Computed values

PBE+D3(BJ) run on ordered ZnS₀.₅Se₀.₅ (R3m, no. 160), Bi dopant on a Se site (Bi_Se), on 1 of 7 sublattice sites (remark: doubtful: the moment doesn't fit the electron count, so bands are partly filled on this k-mesh) finished: computed widest band gap in the vicinity of the Fermi level = 0.716 eV, computed energy gap between occupied and unoccupied states = 0.000 eV
DFT-PBE run on ordered Ge₁.₅Si₁.₅N₄ (R3̄m, no. 166) finished: computed widest band gap in the vicinity of the Fermi level = 2.510 eV, computed energy gap between occupied and unoccupied states = 2.510 eV
HSEsol run on KFeSe2 (C2/c), Co substituting for Fe, 1 in 8 finished: computed widest band gap in the vicinity of the Fermi level = 1.419 eV, computed energy gap between occupied and unoccupied states = 1.419 eV, total magnetization of the cell = 1 Bohr magnetons, maximum atom-resolved spin moment = 3.612 Bohr magnetons
HSE06@PBE run on LaLuO₃ (P3̄m1, no. 164), neutral vacant O site (Va_O) (12-fold site), 30-atom host supercell finished: computed widest band gap in the vicinity of the Fermi level = 3.358 eV, computed energy gap between occupied and unoccupied states = 1.835 eV; vs observed: undoped LaLuO3 (perovskite, Pnma): optical gap 5.6 eV
HSE06@PBE run on Si (I4₁/amd, no. 141), neutral O interstitial (Oᵢ), 32-atom supercell at +1% (001) epitaxial strain finished: computed widest band gap in the vicinity of the Fermi level = 1.095 eV, computed energy gap between occupied and unoccupied states = 1.095 eV; vs observed: undoped Si (diamond cubic, Fd-3m): band gap 1.1 eV
HSEsol run on ordered Na₀.₅Li₀.₅NbBr₆ (Pc, no. 7), S dopant on a Br site (S_Br) (site 4 of 12), on 1 of 24 sublattice sites finished: computed widest band gap in the vicinity of the Fermi level = 1.131 eV, computed energy gap between occupied and unoccupied states = 1.104 eV, total magnetization of the cell = 1 Bohr magnetons, maximum atom-resolved spin moment = 0.367 Bohr magnetons
RPBE run on ordered Mg₀.₅Cd₀.₅SnO₃ (R3, no. 146), Ta dopant on a Sn site (Ta_Sn) (site 1 of 2), on 1 of 8 sublattice sites finished: computed widest band gap in the vicinity of the Fermi level = 2.027 eV, computed energy gap between occupied and unoccupied states = 0.000 eV
vdW-DF-cx run on NaCl-type LiH, Na dopant on a Li site (Na_Li), on 1 of 27 sublattice sites finished: computed widest band gap in the vicinity of the Fermi level = 3.234 eV, computed energy gap between occupied and unoccupied states = 3.234 eV
DFT-PBE run on Sc2InN3 (C2/m), Pb substituting for In, 16.7% Pb finished: computed widest band gap in the vicinity of the Fermi level = 0.952 eV, computed energy gap between occupied and unoccupied states = 0.000 eV
DFT-r2SCAN run on GaAlO₃ (R32, no. 155) finished: computed widest band gap in the vicinity of the Fermi level = 4.961 eV, computed energy gap between occupied and unoccupied states = 4.961 eV; vs observed: GaAlO3 (alloy, R-3c): band gap 6.45 eV (film, XPS energy-loss onset)
r2SCANh run on TiSnS₄ (P3̄m1, no. 164) finished: computed widest band gap in the vicinity of the Fermi level = 1.042 eV, computed energy gap between occupied and unoccupied states = 1.042 eV
DFT-r2SCAN run on MgSc2GeO6 (P21/c), N substituting for O (site 1 of 3), 1 in 24 finished: computed widest band gap in the vicinity of the Fermi level = 2.712 eV, computed energy gap between occupied and unoccupied states = 1.833 eV
DFT-PBEsol run on LaYAl₂O₆ (R32, no. 155), Sn dopant on an Al site (Sn_Al), on 1 of 8 sublattice sites finished: computed widest band gap in the vicinity of the Fermi level = 3.248 eV, computed energy gap between occupied and unoccupied states = 0.236 eV
PBE+D3(BJ) run on ordered GaSe₀.₇₅S₀.₂₅ (P3m1, no. 156), Fe dopant on a Ga site (Fe_Ga) (site 6 of 8), on 1 of 24 sublattice sites finished: computed widest band gap in the vicinity of the Fermi level = 0.222 eV, computed energy gap between occupied and unoccupied states = 0.000 eV
DFT-HSE06 run on ordered Mg₀.₅Zn₀.₅S₀.₅Se₀.₅ (P3m1, no. 156) finished: computed widest band gap in the vicinity of the Fermi level = 2.824 eV, computed energy gap between occupied and unoccupied states = 2.824 eV
B3LYP run on gamma-LiAlO₂, N dopant on an O site (N_O), 6.25% N substitution (remark: doubtful) finished: computed widest band gap in the vicinity of the Fermi level = 3.205 eV